Simulation summary

With non-SCC DFTB (tight binding), we obtain for α-quartz SiO2 (P3221) (at 4.5 GPa) a V/N of 10.9 Å³ per atom. Experimentally, SiO2 (P3221) at ambient pressure has a volume of 12.56 Å³/atom (diffraction).

With PET-OMAD-S+D3(BJ) (machine-learned potential), we obtain for CaMgSe$_{2}$ (#63) a V/N of 23.8 Å³ per atom.

With LDA, we obtain for Cl (P21/c) (at 1.5 GPa) a V/N of 21.0 Å³ per atom. As measured, Cl (Cmce) at ambient pressure has a volume of 29.05 Å³/atom (diffraction).

With HSE06, we obtain for YZrSb (#129) a V/N of 25.3 Å³ per atom.

Calculations on beta-GaN (+3% strain applied along the [111] axis) with PET-OMat-S (machine-learned potential) yield a V/N of 12.0 Å³ per atom. Measurements on unstrained GaN (P63mc) find a volume of 11.52 Å³/atom (diffraction).

Calculations on MgAgCl$_{3}$ (#148) (+4.5% equibiaxial strain in (0001)) with r2SCAN+D3(BJ)-ATM yield a V/N of 22.5 Å³ per atom.

With r2SCAN+D3(BJ), we obtain for LiTlO (#166) a V/N of 15.0 Å³ per atom.

With PET-OMat-S (machine-learned potential), we obtain for In4N2PBi (P3m1) a V/N of 22.9 Å³ per atom.